DFT results

Formula & Symmetry & Case & Method & Remark & Result & expt. \\
\hline
hexagonal Mg3Y3AuSi2 & P-62m & - & OFR2 & - & density of states within about 0.2 eV of the Fermi level 0.267 states/eV per atom & - \\
Rb3BrI2 & P-3m1 & - & N12 & - & formation energy -1.52 eV per atom & - \\
Na2MoO2Te2 & C2/c & - & HISS & without LO-TO splitting & highest zone-center phonon frequency 966 cm⁻¹ & - \\
orthorhombic In5AlAs6 & Pmm2 & - & PET-OMAD-S (machine-learned potential) & - & shear modulus (Hill average) 26.18 GPa; Young's modulus (Hill average) 67.84 GPa; Poisson's ratio (Hill average) 0.295; Vickers hardness (empirical estimate) 3.954 GPa; longitudinal speed of sound in a polycrystal 4.114 km/s; transverse speed of sound in a polycrystal 2.217 km/s & - \\
hexagonal IrRh3 & P-6m2 & - & DFT-LDA & - & density of states within about 0.2 eV of the Fermi level 1.478 states/eV per atom; mean Fermi velocity 4.066 10⁵ m/s & - \\
trigonal YScAlN3 & P3m1 & [1-100] axis strained by +2.4%, remaining dimensions unchanged & GGA-PBEsol & - & calculated band gap 0.27 eV & - \\
tetragonal TaVIr6Al4 & I4/mmm & - & PET-MAD-S 1.6 (machine-learned potential) & - & bulk modulus 222 GPa & - \\
tetragonal LaLuS2 & P4/mmm & - & HSE06 hybrid DFT & without LO-TO splitting & highest zone-center phonon frequency 320 cm⁻¹ & - \\
KBe2BO3F2 & R32 & -2.25% biaxial strain in the (10-10) plane & r2SCAN meta-GGA & - & calculated smallest direct gap 7.080 eV & unstrained KBe2BO3F2 (R32): optical gap 8.43 eV (UV absorption edge) \\
triclinic Mg4Hg2TeS5 & P1 & - & HSE06 hybrid DFT & - & density 4.312 g/cm³; mean distance to the nearest neighbour 2.492 Å; lattice constant a 7.169 Å; lattice constant b 7.176 Å; lattice constant c 7.195 Å; mean distance from Te to its 4 nearest neighbours 2.744 Å & - \\
tetragonal Ti2Pt & I4/mmm & - & DFT-LDA & - & volume 15.1 Å³ per atom & - \\
hexagonal Hf4AgSnN2 & P-6m2 & - & OFR2 & - & volume 16.0 Å³ per atom & - \\
TiTaNb6 & Amm2 & - & r2SCAN+SOC & - & density of states within about 0.2 eV of the Fermi level 1.405 states/eV per atom & - \\
monoclinic InGaNAs & Pm & - & r2SCAN meta-GGA & - & mean distance from the N site to its 4 nearest neighbours 2.184 Å & - \\
hexagonal SrCaOTe & P63mc & - & vdW-DF2 & - & volume 29.9 Å³ per atom & - \\
tetragonal ordered AlAs0.5Sb0.5 & I-42d & - & GGA-PBEsol & - & transverse speed of sound in a polycrystal 2.885 km/s; elastic Debye temperature 323.0 K & - \\